formula & symmetry & case & theory & V/N [Å3/atom] & measured \\
\hline
ordered In$_{0.75}$Al$_{0.25}$Bi & P$\bar{4}$m2 & - & r2SCAN+D4+SOC & 36.8 & - \\
CrB-type YSi & - & -1.6% uniaxial strain parallel to [100] & DFT-HSE06 & 21.4 & - \\
PtB & I4/mmm & - & MS-B86bl & 13.7 & PtB (P63/mmc): volume 9.91 Å³/atom (diffraction) \\
Zr$_{4}$CO & P2/m & - & HSEsol & 16.2 & - \\